Ga$_{8}$Pd$_{16}$VZr$_{7}$ in No. 225, no spin
functional: r2SCAN meta-GGA
computed band gap: 0.00 eV

AgAlMg$_{2}$Se$_{4}$ in No. 121
functional: r2SCAN meta-GGA
mean atomic volume: 25.4 A^3/atom

Ga$_{2}$GeO$_{5}$ in No. 2
functional: HSE06 hybrid DFT
computed band gap: 4.67 eV

FeGe$_{2}$MgO$_{6}$ in No. 15
functional: r2SCAN+U
incompressibility: 132 GPa

Cu$_{4}$Sn$_{2}$Sr (110) in No. 140
functional: GGA-PBEsol
surface energy σ: 1.01 J/m²

CdPt$_{8}$ (100) in No. 139
functional: r2SCAN meta-GGA
work function Φ: 5.00 eV

Al$_{3}$CuMn$_{2}$ in No. 65
functional: r2SCAN meta-GGA
calculated density: 5.22 g/cc
decomposition energy (negative if stable): 9 meV atom⁻¹
energy of cohesion: 3.81 eV atom⁻¹
density of states at the Fermi level: 0.30 per eV per atom

S$_{3}$ScTlZn in No. 63
functional: HSE06 with spin-orbit coupling
computed band gap: 2.44 eV

La4Ga2O9 in P21/c
functional: r2SCAN+U ΔSCF, scaled to measurement
estimated lowest 4f→5d absorption energy of Ce³⁺: 2.99 eV

Ca$_{6}$MnO$_{8}$ in No. 225
functional: r2SCAN meta-GGA
formation energy: -3.01 eV atom⁻¹

Ti2GaN in P63/mmc, neutral N vacancy
functional: r2SCANh
vacancy-induced change in total magnetic moment: 0.00 Bohr magnetons

In$_{7}$P$_{8}$S$_{8}$ScZn$_{8}$ (13$\bar{1}$) in No. 1
functional: r2SCAN meta-GGA
surface energy σ: 0.57 J/m²

Ca$_{2}$In in No. 194
functional: r2SCAN meta-GGA
mean atomic volume: 31.7 A^3/atom
lab value: Ca2In (Pnma): volume 32.53 Å³/atom (diffraction)

spinel Cr$_{2}$CuSe$_{4}$
functional: r2SCAN meta-GGA
mean atomic volume: 19.9 A^3/atom
lab value: volume 19.72 Å³/atom (293 K, diffraction)

cubic Laves phase Ir$_{2}$Y (311)
functional: r2SCAN meta-GGA
work function Φ: 3.97 eV

Ru$_{5}$Sc$_{4}$Ta in No. 123
functional: r2SCAN meta-GGA
formation energy: -0.62 eV atom⁻¹

wolframite InNbO$_{4}$ (010), slab: large
functional: the study of adsorption in HSE06+D4 (starting from r2SCAN's structures)
HSE06-D4 adsorption energy of NH$_{3}$: -1.25 eV

Ca$_{7}$GeO$_{38}$Ta$_{12}$ in No. 146
functional: r2SCANh
computed band gap: 4.10 eV

sillenite Bi$_{12}$GeO$_{20}$
functional: r2SCAN with spin-orbit coupling
r2SCAN spin splitting at the valence band maximum: 1 meV
CBM spin splitting (r2SCAN): 179 meV
ΔE$_{valley}$ (VBM, r2SCAN): 0.000 meV

huntite-type Al$_{3}$B$_{4}$O$_{12}$Yb
functional: r2SCAN meta-GGA
remark: the magnetic order is undecided
magnetic moment: 0.05 Bohr magnetons per atom

MgPrSn in No. 62
functional: r2SCAN meta-GGA
mean atomic volume: 27.4 A^3/atom

N$_{4}$SrTh$_{3}$ (0001) in No. 194
functional: r2SCAN meta-GGA
surface energy σ: 1.02 J/m²

Bi$_{3}$InSe$_{6}$ in No. 160
functional: the study of doping limits (r2SCAN+rVV10, against HSE06's band edges)
n-type dopability limit below the conduction-band minimum (CBM): -0.09 eV

HgIn$_{4}$Se$_{3}$ in No. 31
functional: r2SCAN+rVV10
calculated density: 5.78 g/cc
decomposition energy (negative if stable): 124 meV atom⁻¹
energy of cohesion: 2.80 eV atom⁻¹
density of states at the Fermi level: 0.01 per eV per atom

LaMg5Ga2 in Immm, (010) surface
functional: r2SCAN+rVV10
work function Φ: 3.28 eV

Al$_{36}$MnTi$_{36}$Zr$_{35}$ in No. 166
functional: r2SCAN meta-GGA
computed band gap: 0.00 eV

chalcopyrite Sb$_{2}$SnZn (110)
functional: r2SCAN+rVV10
ionisation energy: 4.69 eV

Al$_{6}$BaPt in No. 44
functional: r2SCAN meta-GGA
magnetic moment: 0.00 Bohr magnetons per atom

Bi4GeTe7 in P-3m1
functional: the study of doping limits (r2SCAN+rVV10, against HSE06's band edges)
n-type dopability limit below the conduction-band minimum (CBM): 0.53 eV
p-type doping limit above the VBM: 0.38 eV

ScNbN2 in P4/mmm, (001) surface
functional: r2SCAN+rVV10
surface energy σ: 1.84 J/m²

Ca$_{3}$LiO$_{6}$Sb in No. 167
functional: r2SCAN meta-GGA
formation energy: -2.66 eV atom⁻¹

ordered Sr$_{0.25}$Ca$_{0.75}$O in No. 166
functional: HSE06 hybrid DFT
mean atomic volume: 14.6 A^3/atom